First-principles data

trigonal Al1 Ga2 N4 Sc1 [P3m1, trigonal], -4.5% biaxial strain in the (0001) plane by DD-RSH-CAM => theoretical bandgap energy 4.14 eV
trigonal Au2 Cr1 O2 [P-3m1, trigonal], -0.5% biaxial strain in the (0001) plane by DFT (LDA) => theoretical bandgap energy 0.00 eV
trigonal Al1 Co2 Si2 [P-3m1, trigonal], +1.5% biaxial strain in the (10-10) plane by hybrid DFT (HSE06) => theoretical bandgap energy 0.00 eV
cubic Al1 Li1 Pt1 Ti1 [F-43m, cubic], on the lattice of LiTiPtIn by HSEsol => theoretical bandgap energy 1.46 eV
MgHf2In3 [P2/m] by optPBE-vdW => theoretical bandgap energy 0.00 eV
Cs2PdH4 [P42/mnm], +3.6% uniaxial strain along [001] by r2SCAN+D3(BJ)-ATM => theoretical bandgap energy 3.15 eV
rhombohedral Au1 O2 Sc1 [R-3m, rhombohedral] by hybrid DFT (HSE06) => theoretical bandgap energy 3.03 eV
monoclinic As1 Ga2 In2 P3 [C2, monoclinic] by DFT (r2SCAN) => theoretical bandgap energy 1.27 eV
rhombohedral Cd2 Hg2 Se5 Zn1 [R3m, rhombohedral] by BEEF-vdW => theoretical bandgap energy 0.00 eV
ZrPtSn [F-43m] by BEEF-vdW => theoretical bandgap energy 0.94 eV
Y4Te3Se2S2 [C2] by TM => theoretical bandgap energy 1.48 eV
rhombohedral Al1 Ga5 In1 P7 [R3m, rhombohedral] by r2SCAN+SOC => theoretical bandgap energy 1.53 eV
CsRbThSnS4 [P2/m] by B1WC => theoretical bandgap energy 2.23 eV
tetragonal As2 Ba1 Ni1 Ti1 [I-4m2, tetragonal] by DFT-PBEsol => theoretical bandgap energy 0.00 eV
Lu3InC2F4 [Cm] by LC-ωPBE => theoretical bandgap energy 7.05 eV
TiSiC2 [Cm] by hybrid DFT (HSE06) => theoretical bandgap energy 1.85 eV
PtIr [Pmmn] by SCAN => theoretical bandgap energy 0.00 eV
orthorhombic Ge2 Ta3 Zr1 [Fmm2, orthorhombic] by SOGGA => theoretical bandgap energy 0.00 eV
tetragonal B2 C1 S1 [I-42d, tetragonal] by M05 => theoretical bandgap energy 3.04 eV
B20 RuGe by evGW@r2SCAN (remark: doubtful) => theoretical bandgap energy 0.35 eV [experiment: band gap = 0.15 eV (B20 cubic, ceramic, electrical resistivity)]
trigonal Ir1 K1 Te2 [P-3m1, trigonal] by r2SCANh => theoretical bandgap energy 1.63 eV
trigonal ordered In0.5Al0.5Sb [P3m1, trigonal], +4.5% biaxial strain in the (11-20) plane by mTASK => theoretical bandgap energy 0.49 eV
Fr2Li3I2Br3 [C2/m] by DD-RSH-CAM => theoretical bandgap energy 6.69 eV
cubic As1 Si1 V6 [Pm-3, cubic] by hybrid DFT (HSE06) => theoretical bandgap energy 0.00 eV
Ag2ZnF4 [I-4] by DFT (r2SCAN) => theoretical bandgap energy 1.69 eV
Li3TaS4 [P-43m] by CAM-B3LYP => theoretical bandgap energy 7.03 eV
rhombohedral Hg4 Mg1 S4 Se1 [R3m, rhombohedral], -1.6% biaxial strain in the (0001) plane by DFT-PBEsol => theoretical bandgap energy 0.00 eV
LiNbO3 [P4mm] by hybrid DFT (HSE06) => theoretical bandgap energy 3.48 eV [experiment: LiNbO3 (R3c): optical gap = 3.81 eV (optical absorption)]
cubic Ca3 O5 Pb1 [P-43m, cubic] by hybrid DFT (HSE06) => theoretical bandgap energy 1.64 eV
PbTi2O5 [Pmmn], at 4.5 GPa by TPSSh => theoretical bandgap energy 2.63 eV
tetragonal B2 Ge1 Mg1 N4 [I-42m, tetragonal], +1.2% uniaxial strain along [100] by evGW0@r2SCAN => theoretical bandgap energy 4.63 eV
monoclinic Ba1 O2 S4 Sr5 [Cm, monoclinic] by DFT (r2SCAN) => theoretical bandgap energy 2.78 eV